First-principles data

DFT-PBE gives Zn3MgTe4 [Amm2, orthorhombic] (+1.5% (001) biaxial strain) a calculated minimum direct band gap of 1.148 eV. When unstrained Zn3MgTe4 (alloy, F-43m) is measured, the band gap is 2.4 eV (UV-vis-NIR transmittance).
DFT (LDA) predicts that Si7Ge [P-43m, cubic] has a B_0 of 94 GPa.
PET-OMAD-S (machine-learned potential) gives PbCdSSe [R3m, rhombohedral] (-2% (10-10) biaxial strain) a ΔE vs. the undeformed cell of 5.571 meV/atom and an average in-plane stress (tensile positive) of -1.827 GPa.
DFT-PBE gives TaSTe [F-43m, cubic] (remark: doubtful) a N(E) within ~0.4 eV of E_F of 0.633 states/eV per atom.
DFT-PBE predicts that NbTaLi2O6 [R-3, rhombohedral] has a lattice constant a of 5.210 Å, a lattice constant c of 13.85 Å, a density of 5.870 g cm⁻³, a mean nearest-neighbor separation of 1.998 Å, a shortest center-to-vertex distance in the Nb coordination polyhedron of 1.995 Å and a maximum first-shell Nb–neighbour separation r_max of 1.995 Å.
DFT-r2SCAN predicts that ZrHfN2 [P4/mmm, tetragonal] has a lattice constant a of 3.216 Å, a lattice constant c of 4.553 Å, a density of 10.50 g cm⁻³ and a mean nearest-neighbor separation of 2.274 Å.
DFT-r2SCAN gives marcasite FeS2 [Pnnm, orthorhombic] (+3% (001) biaxial strain) a mean atomic volume of 14.2 A^3/atom. In experiments on unstrained FeS2 (Pnnm), the volume is 13.61 Å³/atom (diffraction).
PBE+U predicts that VAs3O9 [Cc] has a largest local magnetic moment (spin contribution) of 1.870 μB.
MACE-MPA-0 (machine-learned potential) predicts that SnPdAg2 [Pm, monoclinic] has a mean atomic volume of 18.3 A^3/atom.
DFT-PBE predicts that Sn2GeSiO8 [Pmmm, orthorhombic] has a formation energy of -1.71 eV atom⁻¹.
DFT-r2SCAN gives Hf2CN [P4/mmm, tetragonal] (+3% (100) biaxial strain) a calculated bandgap of 0.00 eV.
PET-OMAD-S (machine-learned potential) predicts that In4NP2As [Amm2] (at 8 GPa) has a mean atomic volume of 21.3 A^3/atom.
PET-OMAD-S+D3(BJ) (machine-learned potential) gives 2H-WSe2 (+2.4% (0001) biaxial strain) a ΔE vs. the undeformed cell of 16.76 meV/atom and an average in-plane stress (tensile positive) of 5.703 GPa.
SCAN predicts that NbInSe2Te2 [P-6m2, hexagonal] has a calculated bandgap of 0.00 eV.
DFT-PBE predicts that SnGeSi14 [P-42m, tetragonal] has a lattice constant a of 5.555 Å, a lattice constant c of 11.11 Å, a density of 2.832 g cm⁻³, a mean nearest-neighbor separation of 2.392 Å, a shortest center-to-vertex distance in the Si coordination polyhedron of 2.372 Å and a maximum first-shell Si–neighbour separation r_max of 2.549 Å.
DFT-PBEsol predicts that Nb2ZrPb3O9 [P4/mmm, tetragonal] (+2% (001) biaxial strain) has a mean atomic volume of 13.9 A^3/atom.